First-principles data

In the lab, SiO2 (amorphous) shows an electron mass of 0.5 m_e (film, tunnelling effective mass, thermally grown thin oxide, Fowler-Nordheim tunnelling). We ran GGA-PBE on stishovite (silica) (sheared by +6.75% between the [001] and [110] axes) (remark: doubtful: the differences between the cells may be largely numerical noise or rounding) and found that its mean electron effective mass is 0.42 electron masses.
We ran PET-OMat-S (machine-learned potential) on mercury sulfide (HgS) [P63/mmc] (remark: doubtful: it includes the strain energy of another functional's geometry) and found that its energy relative to the P3221 structure is 248.6 meV/atom.
We ran GGA-PBEsol on BAlNSb [Pmc21] and found that its lowest optical phonon at the zone centre (negative if imaginary) is 10.35 cm⁻¹.
When Ge2SiC3 [Cm] is calculated with GGA-PBEsol, the formation energy is 0.5 eV per atom.
We ran MS2 on LaRhGe3 [I4mm] (+1% biaxial strain in the (001) plane) and found that its density of states within about 0.2 eV of the Fermi level is 0.347 states/eV per atom.
We ran r²SCAN on Ni8In3Bi [P-6m2] and found that its volume is 14 Å³ per atom.
When Li2SrHfGe2 [P-62m] is calculated with GGA-PBE, the lattice constant a is 6.930 Å, the lattice constant c is 8.878 Å, the density is 5.737 g/cm³, the mean distance to the nearest neighbour is 2.767 Å, the shortest distance from Li to its first shell of neighbours is 2.641 Å and the longest distance from Li to its first shell of neighbours is 2.836 Å.
When LaH2F [P6/mmm] is calculated with r²SCAN, the static dielectric constant is 13.
When CrSb (P63/mmc) is measured, a = 4.12, c = 5.44 Å (hexagonal NiAs-type, single crystal, X-ray diffraction) and the density is 7.11 g/cm³ (hexagonal, 298 K). When NiAs-type CrSb [P63/mmc] is calculated with LDA, the lattice constant a is 3.896 Å, the lattice constant c is 5.616 Å, the density is 7.816 g/cm³, the mean distance to the nearest neighbour is 2.652 Å, the shortest distance from Sb to its first shell of neighbours is 2.652 Å and the longest distance from Sb to its first shell of neighbours is 2.652 Å.
When SiGe3 [P-4m2] (biaxially strained by +1.2% in the (001) plane) is calculated with GGA-PBEsol, the strain normal to the (001) plane is -0.968 %.
When Mg2CdZn3O6 [Cm] is calculated with GGA-PBEsol (remark: doubtful), the hole mass (harmonic mean over directions) is 0.761 m_e.
When HfGeO4 [P-4m2] is calculated with HSE06@PBE, the calculated smallest direct gap is 2.311 eV.
We ran GGA-PBEsol on a sheet of SnGeSe2 (+2.4% biaxial strain in its plane) (remark: doubtful) and found that its electron affinity is 3.7 eV.
We ran LDA on vacancy-ordered double perovskite cesium hexachlorostannate (uniaxial strain ∥ [001]: +2.4%) (remark: doubtful) and found that its hole mass (harmonic mean over directions) is 1.294 m_e.
We ran GGA-PBEsol on L12 Cu3Ag (biaxially strained by +2% in the (001) plane) and found that its mean Fermi velocity is 8.559 10⁵ m/s, its energy relative to the unstrained cell is 3.831 meV/atom and its mean in-plane stress, positive in tension is 2.377 GPa.
We ran PBE+D3 on trigonal tellurium [P3121] (uniaxial strain ∥ [11-20]: -1%) and found that its energy relative to the unstrained cell is 0.324 meV/atom and its uniaxial stress, positive in tension is -0.314 GPa.
When Hf2NbO6 [P-3m1] ([1-100] axis strained by +1.5%, remaining dimensions unchanged) is calculated with RPBE, the density of states within about 0.2 eV of the Fermi level is 0.694 states/eV per atom.
We ran SevenNet-0 (machine-learned potential) on NbWO5 [Pmmm] and found that its lowest optical phonon at the zone centre (negative if imaginary) is -168.5 cm⁻¹.
We ran GGA-PBEsol on Bi2RuFeO6 [R3] (uniaxial strain ∥ [0001]: -1.6%) and found that its density of states within about 0.2 eV of the Fermi level is 0.689 states/eV per atom, its spin polarisation near the Fermi level is 12.00 % and its largest spin moment on one atom is 3.586 μB.
When InGaCuO4 [R3m] is calculated with PBE+D3(BJ) (remark: doubtful: it includes the strain energy of another functional's geometry), the formation energy is -1.4 eV per atom.
We ran rev-vdW-DF2 on SnCd3Se3Te [P4mm] and found that its volume is 25 Å³ per atom.
We ran LDA on NiCu2 [Fm-3m] and found that its lowest optical phonon at the zone centre (negative if imaginary) is 197.8 cm⁻¹.
When Ni3Al (Pm-3m) is measured, the saturation moment per atom is 0.0575 μB (L12). When γ′-trinickel aluminide is calculated with PW91, the net magnetic moment is 0.2 μB per atom.
When silicon carbide (SiC) [P63/mmc] is calculated with PW91 (remark: doubtful: it includes the strain energy of another functional's geometry), the energy relative to the P63mc structure is 813.6 meV/atom.